We ran rev-vdW-DF2 on h-BN (+1.5% [0001] uniaxial strain, lateral dimensions fixed) and found that its electron effective mass is 0.55 m_0.

We ran DFT-LDA on an ultrathin sheet of ZrPtS₂Se₂ (isotropic in-plane strain of -0.75%) (remark: doubtful) and found that its electron affinity is 5.1 eV.

We ran r2SCAN+D3(BJ) on trigonal HfZrSe₃Te (P3m1, #156) (-0.5% (0001) biaxial strain) and found that its εzz (z normal to the (0001) plane) is 0.214 %.

When MnTiO2Br2 (Pmm2) (+1% uniaxial strain along [100]) is calculated with DFT-LDA, the net spin moment is 0.8 μB per atom.

We ran DFT (r2SCAN) on hexagonal NbSiC₂ (P6₃mc, #186) and found that its electronic DOS g(EF) is 0.393 states/eV per atom.

When M'-type YTaO₄ (uniaxial strain ∥ [100]: -0.8%) is calculated with DFT (PBE), the electron effective mass is 1.89 m_0.

When monoclinic ruthenium iridium nickel silicide (Ru₂IrNiSi₈) (P2/m, #10) is calculated with DFT (r2SCAN), the minimum first-shell distance around Si is 2.327 angstrom and the longest Si bond length in the first coordination shell is 2.971 angstrom.

When InGa2P2Sb (Imm2) is calculated with r2SCAN+rVV10, the cell volume per atom is 24 Å³/atom.

We ran PW91 on Ti4VCN4 (R3m) and found that its cell volume per atom is 10 Å³/atom.

Measurements on GaAlO3 (alloy, R-3c) find a band gap of 6.45 eV (film, XPS energy-loss onset). We ran PBEsol+D3(BJ) on monoclinic gallium aluminum oxide (GaAlO₃) (Cm, #8) (under an applied pressure of 1.5 GPa) and found that its computed smallest valence-to-conduction band gap at the same k-point is 3.317 eV.

When an ultrathin sheet of Zr₂TaNbS₄Se₄ (isotropic in-plane strain of -0.75%) is calculated with GFN1-xTB (tight binding), the N(E) within ~0.2 eV of EF is 1.004 states/eV per atom, the total energy per atom referenced to zero strain is 0.488 meV/atom and the average in-plane stress (tensile positive) is -0.393 N/m.

We ran DFT (PBE) on fcc Mo and found that its N(E) within ~0.2 eV of EF is 1.313 states/eV per atom and its Fermi-surface average of vF is 5.311 10⁵ m/s.

We ran DFT (PBEsol) on Heusler FeCo2In (Fm-3m) (+2% uniaxial strain along [111]) and found that its Fermi-surface average of vF is 5.501 10⁵ m/s, its max. atomic spin moment ms is 2.799 μ_B, its total energy per atom referenced to zero strain is 3.478 meV/atom and its tension-positive uniaxial stress is 4.282 GPa.

We ran PBE0@PBE on tetragonal ordered Sn₀.₅Ge₀.₅O (P4mm, #99) and found that its computed bandgap is 2.0 eV.

When trigonal Ga₄TeSe₂S (P3m1, #156) is calculated with DFT (r2SCAN), the hole effective mass (harmonic mean over directions) is 0.313 m_0.

When trigonal ordered Rb₀.₅Li₀.₅S (P3m1, #156) is calculated with DFT (PBE), the electron effective mass is 0.72 m_0.